Computed values

With WC, we obtain for Ni2In3Bi (Fmm2) (on the lattice of Ag2In3Bi) a density of states N(E) averaged over approximately EF ± 0.2 eV of 0.661 states/eV per atom.
Calculations on B₃Cr (No. 166) with HSE yield a density of states N(E) averaged over approximately EF ± 0.2 eV of 0.229 states/eV per atom.
With vdW-DF, we obtain for CrCuTa₂ (No. 123) a density of states N(E) averaged over approximately EF ± 0.2 eV of 0.948 states/eV per atom and a Fermi-surface average of vF of 2.864 10⁵ m/s.
Calculations on InNZr₂ (No. 194) (-0.8% (0001) biaxial strain) with r2SCAN+rVV10 yield a density of states N(E) averaged over approximately EF ± 0.2 eV of 0.391 states/eV per atom, an energy relative to the unstrained structure of 1.738 meV per atom and a mean biaxial stress (tension positive) of -2.081 GPa.
Calculations on B₄TaW₃ (No. 38) with GGA-PBEsol yield a density of states N(E) averaged over approximately EF ± 0.2 eV of 0.325 states/eV per atom.
With GGA-PBEsol, we obtain for Fe₃Ni (No. 10) ([100] axis strained uniaxially by +2%) a density of states N(E) averaged over approximately EF ± 0.2 eV of 0.985 states/eV per atom, a Fermi-surface average of vF of 2.713 10⁵ m/s, a near-EF spin polarization of -42.67 %, a largest on-site spin moment of 2.488 μ_B, an energy relative to the unstrained structure of 4.168 meV per atom and a uniaxial tensile stress (negative in compression) of 6.437 GPa.
Calculations on Cs₂O₆RbRh (No. 225) with GGA-PBEsol (remark: doubtful: the average over energy may be far from the value at the Fermi level itself, and can even change the other way) yield a density of states N(E) averaged over approximately EF ± 0.2 eV of 1.353 states/eV per atom.
With GGA-PBEsol, we obtain for OsRuFe2P4 (Pm) a density of states N(E) averaged over approximately EF ± 0.2 eV of 0.418 states/eV per atom, a near-EF spin polarization of -26.77 % and a largest on-site spin moment of 0.193 μ_B.
With r²SCAN, we obtain for CsRb3Cu2Sn2 (Pm) (+1% biaxial strain in the (010) plane) a density of states N(E) averaged over approximately EF ± 0.2 eV of 0.686 states/eV per atom, an energy relative to the unstrained structure of 0.573 meV per atom and a mean biaxial stress (tension positive) of 0.267 GPa.
Calculations on Ge₂InLa₆ (No. 189) (lattice fixed to that of La₆InSn₂) with vdW-DF3-opt1 yield a density of states N(E) averaged over approximately EF ± 0.2 eV of 1.328 states/eV per atom.
With GGA-PBEsol, we obtain for Ag5Au2 (C2/m) (+2% biaxial strain in the (100) plane, other dimensions held) a density of states N(E) averaged over approximately EF ± 0.2 eV of 0.272 states/eV per atom, an energy relative to the unstrained structure of 11.08 meV per atom and a mean biaxial stress (tension positive) of 5.057 GPa.
Calculations on AlAu₆ (No. 148) (at 15 gigapascals) with r²SCAN yield a density of states N(E) averaged over approximately EF ± 0.2 eV of 0.284 states/eV per atom.
With r²SCAN, we obtain for MnSbTi (No. 129) (+3.38% [001]/[100] shear strain) a density of states N(E) averaged over approximately EF ± 0.2 eV of 0.453 states/eV per atom, an energy relative to the unstrained structure of 1.799 meV per atom and a stress in shear of 1.018 GPa.
With GGA-PBEsol, we obtain for CCr₄NZn₂ (No. 164) a density of states N(E) averaged over approximately EF ± 0.2 eV of 0.797 states/eV per atom, a Voigt–Reuss–Hill shear modulus of 119.7 GPa, an E_VRH of 297.4 GPa, an elastic modulus C11 of 350.3 GPa, an elastic modulus C12 of 71.36 GPa and an elastic modulus C13 of 141.7 GPa.
Calculations on BaGeIrO₆ (No. 149) (-1% (0001) biaxial strain) with r²SCAN (remark: doubtful: the average over energy may be far from the value at the Fermi level itself, and can even change the other way) yield a density of states N(E) averaged over approximately EF ± 0.2 eV of 0.175 states/eV per atom.
Calculations on ordered Ge₁.₅Si₁.₅C₂ (No. 160) with DFT-LDA yield a density of states N(E) averaged over approximately EF ± 0.2 eV of 0.214 states/eV per atom.
Calculations on Ti2BiSb3 (Fmm2) with r²SCAN yield a density of states N(E) averaged over approximately EF ± 0.2 eV of 0.311 states/eV per atom.
Calculations on AsKMn (No. 129) (lattice fixed to that of BaMnAs) with TASK yield a density of states N(E) averaged over approximately EF ± 0.2 eV of 0.502 states/eV per atom, a near-EF spin polarization of -16.77 % and a largest on-site spin moment of 3.896 μ_B. Experimentally, unstrained AsKMn (P4/nmm) has an ordered moment of 4.03 μB (powder, for Mn, 14 K, neutron diffraction).
Calculations on Ag₄BiSb (No. 216) with HSE yield a density of states N(E) averaged over approximately EF ± 0.2 eV of 0.311 states/eV per atom.
Calculations on Mo4W5 (C2/m) with AM05 yield a density of states N(E) averaged over approximately EF ± 0.2 eV of 0.529 states/eV per atom.
Calculations on ordered MnAl₀.₅Ga₀.₅ (No. 123) with r²SCAN yield a density of states N(E) averaged over approximately EF ± 0.2 eV of 0.451 states/eV per atom, a Fermi-surface average of vF of 5.650 10⁵ m/s, a near-EF spin polarization of -37.08 %, a Voigt–Reuss–Hill shear modulus of 87.54 GPa, an E_VRH of 210.9 GPa and an elastic modulus C11 of 218.4 GPa.
With HSE12s, we obtain for A7 P (No. 166) (-2% (0001) biaxial strain) a density of states N(E) averaged over approximately EF ± 0.2 eV of 0.148 states/eV per atom.
With DFT-LDA, we obtain for Al₄Ca₅Sn (No. 123) a density of states N(E) averaged over approximately EF ± 0.2 eV of 0.456 states/eV per atom.
With GGA-PBEsol, we obtain for h-PRuZr (+0.5% (112̄0) biaxial strain) (remark: doubtful: the average over energy may be far from the value at the Fermi level itself, and can even change the other way) a density of states N(E) averaged over approximately EF ± 0.2 eV of 0.636 states/eV per atom.